Computed values

formula	space group	case	theory	remark	result	experiment
Zn2PSe4	I-42m	-	SevenNet-l3i5 (machine-learned potential)	without LO-TO splitting	highest Γ-point phonon frequency 225 cm-1	-
cesium magnesium bromide Cs2MgBr4	I4/mmm	-	PET-OMAD-S (machine-learned potential)	-	formation energy per atom -1.82 eV atom⁻¹	-
Cd7S2Se3Te2	R3m	-	LDA	doubtful: it includes the strain energy of another functional's geometry	formation energy per atom -0.48 eV atom⁻¹	-
Nb2TiSiC4	P3m1	+2.4% uniaxial strain along [11-20]	r2SCAN+SOC	-	DOS near E_F (about ±0.2 eV) 0.378 states/eV per atom; strain energy 3.526 meV/atom; uniaxial stress (tension positive) 3.220 GPa	-
rubidium beryllium arsenide RbBe4As3	P4/mmm	at the lattice parameters of KBe4As3	GW (G0W0 from HSE06)	-	calculated min. direct gap 1.638 eV	-
TaTi4CN4	P3m1	-	PBEsol+SOC	doubtful: the run may have ended in a false, metastable or unconverged electronic or spin state	DOS near E_F (about ±0.2 eV) 0.690 states/eV per atom; maximum spin magnetic moment on a single atom 0.513 μ_B	-
strontium disilicide	P63mc	at the lattice parameters of BaSi2	HSE06	-	calculated band-gap energy 0.00 eV	unstrained SrSi2 (P4332): band gap = 0.04 eV (polycrystal, electrical transport)
LiScAlBiO6	R3	-	LDA	-	electron effective mass m* 0.43 mₑ	-
titanium tantalum vanadium carbide TiTaVC2	C2	-	HSE12s	-	DOS near E_F (about ±0.4 eV) 0.327 states/eV per atom; highest phonon frequency at q = 0 for the cell used in the calculation 855.9 cm-1; E_mix (ref. TiTa2C2 and TiV2C2, both Immm) 54.70 meV/atom	-
zinc lead tin telluride ZnPbSn2Te4	P2/m	-	r2SCAN-L	-	DOS near E_F (about ±0.2 eV) 0.171 states/eV per atom	-
intermetallic Ba2Pt2ZnCd	C2/m	-	PBEsol	-	formation energy per atom -0.57 eV atom⁻¹	-
Ta2TiSi3C6	P3m1	-	MACE-MPA-0 (machine-learned potential)	-	single-crystal elastic constant C44 51.23 GPa; VRH Poisson's ratio 0.311; v_L (polycrystal) 6.347 km s⁻¹; polycrystalline shear wave velocity 3.322 km s⁻¹; elastic Debye temperature θ_D 479.8 K	-
CrW2CN2	C2	at 5 GPa	r2SCAN	-	calculated band-gap energy 0.00 eV	-
Rb2CaMgF6	Fm-3m	-	PBEsol	-	VRH shear modulus G 35.25 GPa; Young's modulus (Voigt–Reuss–Hill average) 88.86 GPa; single-crystal elastic constant C11 121.5 GPa; single-crystal elastic constant C12 31.90 GPa; single-crystal elastic constant C44 30.02 GPa	-
beryllium zinc boride BeZnB	F-43m	-	vdW-DF2	-	DOS near E_F (about ±0.2 eV) 0.292 states/eV per atom; average electron speed at the Fermi level 9.343 10⁵ m/s; VRH shear modulus G 68.97 GPa; Young's modulus (Voigt–Reuss–Hill average) 173.0 GPa; single-crystal elastic constant C11 223.1 GPa; single-crystal elastic constant C12 64.61 GPa	-
HgIn4Bi4Se	R3m	-	HISS	-	cell volume per atom 35.9 Å³ per atom	-
intermetallic CaPt3Cu2	P6/mmm	-	TM	doubtful	DOS near E_F (about ±0.2 eV) 0.539 states/eV per atom	-
hexagonal diamond Si	P63/mmc	-1% biaxial strain in the (11-20) plane	r2SCAN	-	calculated min. direct gap 1.242 eV	unstrained Si (diamond, Fd-3m): smallest direct gap = 3.4 eV (approximate)
CsKCd2SPo2	Cm	(001) biaxial strain, ε = +3.6%	rev-vdW-DF2	-	strain energy 8.163 meV/atom; mean biaxial stress (tension positive) 0.932 GPa	-
ScIn2AlN4	R-3m	at 4 GPa	BLYP	-	calculated min. direct gap 1.985 eV	-
TiWB	Cmcm	-	PET-MAD-S 1.6 (machine-learned potential)	-	cell volume per atom 12.3 Å³ per atom	-
intermetallic PtZn2Ga	P63/mmc	-	PET-OMat-S (machine-learned potential)	without LO-TO splitting	highest Γ-point phonon frequency 221 cm-1	-
ordered Si0.5Sn0.5	R-3m	-	PBEsol	-	DOS near E_F (about ±0.2 eV) 0.244 states/eV per atom	-
silicon(IV) selenide	I-42d	-	r2SCAN+D3(BJ)	-	formation energy per atom -0.50 eV atom⁻¹	SiSe2 (Ibam): formation enthalpy = -180 kJ/mol, or -0.61 eV/atom (298 K, thermochemical tables)
intermetallic Nb2VMn3	P4/mmm	+3% biaxial (110) strain at constant perpendicular cell length	r2SCAN	-	min. optical phonon freq. at Γ (imag. as negative) 95.57 cm-1	-
intermetallic TaWTi	Amm2	-	r2SCAN+SOC	-	formation energy per atom -0.01 eV atom⁻¹	-
lithium indium disulfide	P3m1	-	PBEsol	-	electron effective mass m* 0.56 mₑ	-
MgIn2GeN4	I-42m	-	PBEsol	doubtful	average high-frequency dielectric constant 6.875; κ_l,avg (300 K) 57.20 W/(m·K); κ_lat ⊥ c at 300 K 58.93 W/(m·K); κ_L along the c axis at 300 K 53.76 W/(m·K); isotropic average of the lattice thermal conductivity tensor at 300 K in the absence of isotopic disorder 59.43 W/(m·K); direction-averaged n(0) 2.622	-
Ba2MgO2Cl2	C2/m	-	r2SCAN	-	hole conductivity effective mass (directional harmonic mean) 2.355 mₑ	-
yttrium platinum phosphide Y2PtP	Amm2	-	r2SCAN	-	crystal density 7.744 g/cm³; average distance from each atom to its closest neighbor 2.842 Å; lattice parameter along the a axis 4.174 Å; b-axis length 3.914 Å; unit-cell parameter c 10.60 Å; mean bond length between the Y site and its 13 nearest neighbours 3.292 Å	-
Sc2AlN3	Pmmm	-	LDA	doubtful: the gap is so narrow that the bands may be inverted	hole conductivity effective mass (directional harmonic mean) 0.271 mₑ	-
intermetallic HfZrAuZn	P4mm	-	SCAN+rVV10	doubtful: it includes the strain energy of another functional's geometry	formation energy per atom -0.49 eV atom⁻¹	-